Calculated properties

Calculations on ordered Sn0.25Si0.75 (P-4m2) with DFT (PBEsol) yield a cell volume per atom of 23.2 Å^3/atom.
Experimentally, unstrained O3SrTi (Pm-3m) has a volume of 11.91 Å³/atom (diffraction). Calculations on tausonite (O3SrTi) (-1% [001] uniaxial strain) with PET-OMat-S (machine-learned potential) yield a cell volume per atom of 12.2 Å^3/atom.
Experiment gives BAs (F-43m) a volume of 13.63 Å³/atom (diffraction). With CHGNet 0.3.0 (machine-learned potential), we obtain for wurtzite BAs (P63mc) a cell volume per atom of 14.1 Å^3/atom.
Calculations on HfMg2O6Si (Cc) with DFT (PBEsol) yield a cell volume per atom of 11.1 Å^3/atom.
In the lab, SnTe (Fm-3m) shows a volume of 31.11 Å³/atom (diffraction). With PET-OMat-S (machine-learned potential), we obtain for rock-salt SnTe (Fm-3m) a cell volume per atom of 32.8 Å^3/atom.
With WC, we obtain for AuBiBr6Cs2 (P4/mmm) (under 1 GPa pressure) a cell volume per atom of 35.1 Å^3/atom.
Calculations on ordered WGe0.5Si1.5 (P2/m) with PET-OMat-S (machine-learned potential) yield a cell volume per atom of 14.1 Å^3/atom.
Calculations on SSe2Te2Zn5 (Imm2) with DFT (r2SCAN) yield a cell volume per atom of 24.3 Å^3/atom.
In the lab, unstrained AlAs3Ba3 (Cmce) shows a volume of 32.33 Å³/atom (200 K, diffraction). Calculations on AlAs3Ba3 (Cmce) (+1.5% equibiaxial strain in (001)) with DFT (PBEsol) yield a cell volume per atom of 32.4 Å^3/atom.
Calculations on TaMoN2 (P63/mmc) (+0.75% biaxial strain in the (10-10) plane) with MACE-MPA-0 (machine-learned potential) yield a cell volume per atom of 10.7 Å^3/atom.
Experimentally, Sc (P63/mmc) has a volume of 24.97 Å³/atom (diffraction). With DFT (PBEsol), we obtain for Sc (Im-3m) a cell volume per atom of 23.9 Å^3/atom.
Calculations on Ba2O6TiZr (P4/mmm) with PET-MAD-S 1.6 (machine-learned potential) yield a cell volume per atom of 13.8 Å^3/atom.
With MACE-MPA-0 (machine-learned potential), we obtain for LuGaO3 (C2/m) a cell volume per atom of 12.2 Å^3/atom.
Calculations on Hf2O8VW (C2/m) (-1% equibiaxial strain in (001)) with DFT (PBE) yield a cell volume per atom of 12.0 Å^3/atom.
When SiC (F-43m) is measured, the volume is 10.35 Å³/atom (diffraction). Calculations on 3C-SiC (F-43m) with r2SCAN+D3(BJ) yield a cell volume per atom of 10.2 Å^3/atom.
With MACE-MPA-0 (machine-learned potential), we obtain for Co3Fe5 (Im-3m) a cell volume per atom of 11.7 Å^3/atom.
With PET-OMat-S (machine-learned potential), we obtain for RuCo4Si10 (R-3m) a cell volume per atom of 13.3 Å^3/atom.
Calculations on MoN3W2 (Amm2) with DFT (r2SCAN) yield a cell volume per atom of 10.2 Å^3/atom.
With DFT (PBEsol), we obtain for Co2NiPd (R-3m) (-2% equibiaxial strain in (0001)) a cell volume per atom of 11.3 Å^3/atom.
With PET-OMAD-S (machine-learned potential), we obtain for AlCN2 (P6_3/mmc) a cell volume per atom of 8.9 Å^3/atom.
As measured, unstrained CdGa2S4 (I-4) has a volume of 22.37 Å³/atom (diffraction). Calculations on CdGa2S4 (Fd-3m) (+2.4% [001] uniaxial strain) with DFT (r2SCAN) yield a cell volume per atom of 20.3 Å^3/atom.
With DFT (r2SCAN), we obtain for Ti3WIrCu5 (Amm2) (at 2 GPa) a cell volume per atom of 13.6 Å^3/atom.
Calculations on Hg2SeTe (R-3m) with MACE-MPA-0 (machine-learned potential) yield a cell volume per atom of 27.1 Å^3/atom.
With rSCAN, we obtain for Pb2STe (P4/mmm) a cell volume per atom of 30.9 Å^3/atom.